| Crystal | Symmetry | Functional | G-modulus [GPa] | Young's modulus of elasticity [GPa] | lab value |
|---|---|---|---|---|---|
| V<sub>2</sub>Mo<sub>2</sub>O<sub>11</sub> | C2, monoclinic | r²SCAN+rVV10 | 48 | 124 | - |
| SiTe<sub>2</sub> | P2<sub>1</sub>/c, monoclinic | r²SCAN+rVV10 | 9 | 22 | - |
| 27H-SiC | P3m1, trigonal | r²SCAN | 200 | 462 | SiC (phase not stated): shear modulus = 168 GPa (298 K), Young's modulus = 410 GPa (dense ceramic) |
| ordered Zr<sub>0.5</sub>Ti<sub>0.5</sub>O<sub>2</sub> | P2/c, monoclinic | r²SCAN | 47 | 130 | Zr0.5Ti0.5O2 (alloy, Pbcn): Young's modulus = 161 GPa (impulse excitation on ceramics of several porosities) |
| Ca<sub>6</sub>PtGa<sub>2</sub> | P-62m, hexagonal | r²SCAN | 13 | 34 | - |
| Zr<sub>3</sub>PS<sub>4</sub> | R-3m, rhombohedral | PBEsol | 23 | 57 | - |
| W<sub>7</sub>TcSi<sub>2</sub> | Pmma, orthorhombic | r²SCAN | 165 | 417 | - |
| GaGeVO<sub>5</sub> | Pnma, orthorhombic | r²SCAN | 51 | 137 | - |
| ordered AlSb<sub>0.5</sub>As<sub>0.5</sub> | I-42d, tetragonal | r²SCAN+rVV10 | 38 | 95 | - |
| WGaSn | P4/nmm, tetragonal | r²SCAN | 88.1 | 221 | - |
| AgO<sub>2</sub> | Pa-3, cubic | r²SCAN | 52 | 143 | - |
| Ni<sub>16</sub>CoSi<sub>7</sub>O<sub>32</sub> | P1, triclinic | r²SCAN+U | 80 | 205 | - |
| PtTi<sub>5</sub>O<sub>12</sub> | P2/c, monoclinic | r²SCAN+U | 99 | 259 | - |
| Bi<sub>4</sub>Sb<sub>2</sub>Te<sub>3</sub> | P-3m1, trigonal | r²SCAN+D4 | 20 | 50 | - |
| NaTa<sub>2</sub>N<sub>3</sub> | P6<sub>3</sub>/mmc, hexagonal | r²SCAN | 107 | 263 | - |
| NaCuAl2Te4 | I-4 | r²SCAN+rVV10 | 13 | 34 | - |
| NiTi<sub>11</sub>O<sub>24</sub> | Cmmm, orthorhombic | r²SCAN+U | 119 | 304 | - |
| ordered Hf<sub>0.25</sub>Zr<sub>0.75</sub>N | Pm-3m, cubic | PBEsol | 164 | 410 | - |
| ordered Zr<sub>0.5</sub>Ti<sub>0.5</sub>CuGe<sub>0.5</sub>Si<sub>0.5</sub> | I4mm, tetragonal | r²SCAN | 88 | 221 | - |
| ordered CoSe<sub>0.375</sub>S<sub>1.625</sub> | P1, triclinic | r²SCAN | 63 | 160 | - |
| Nb2WSi2 | P4/mbm | r²SCAN | 133 | 335 | - |
| SnIrTe | P21/c | r²SCAN+rVV10 | 73 | 181 | - |
| TlVO<sub>3</sub> | P-1, triclinic | r²SCAN | 11 | 28 | - |
| Co<sub>2</sub>TeO<sub>6</sub> | P4<sub>2</sub>/mnm, tetragonal | r²SCAN+U | 123 | 316 | - |